HSE06 predicts that Cu4BeSi2S7 (Cc) has a computed direct gap Eg^dir of 1.85 eV, a crystallographic density Dx of 3.74 g/cm3 and an energy relative to competing phases of 21 meV per atom. Measurements on Cu2HgSnTe4 (stannite, I-42m) find a density of 6.76 g/cm³ (300 K, X-ray). r2SCAN+rVV10 gives Cu2HgSnTe4 (Pc) (no spin) a crystallographic density Dx of 6.69 g/cm3, an E_coh of 2.96 eV atom⁻¹ and a total DOS at the Fermi energy of 0.009 per eV per atom. r²SCAN predicts that the (001) surface of LuIr4B4 (P42/nmc) has an adsorption energy of the undissociated CH₄ molecule with the r²SCAN meta-GGA of -0.33 eV. r²SCAN predicts that gadolinium titanium oxide (Gd₇Ti₅O₂₀) (Pm, No. 6) has a cell volume per atom of 13.5 Å^3/atom. As measured, Mg0.5Zn0.5O (alloy, P63mc) has a band gap of 4.5 eV (film). HSE06 predicts that ordered Mg₀.₅Zn₀.₅O (R3̄m, No. 166) has a computed direct gap Eg^dir of 4.83 eV, a crystallographic density Dx of 5.31 g/cm3 and an energy relative to competing phases of 64 meV per atom. r²SCAN gives KCu5Si3 (Cmcm) a bulk modulus B of 92 GPa. r²SCAN gives the Mg-Zn-Sn compound Mg₁₄ZnSn (P6̄m2, No. 187) a bulk modulus B of 43 GPa. r²SCAN predicts that AlHfBO5 (C2/c) has a magnetic moment per atom of 0.00 Bohr magnetons per atom.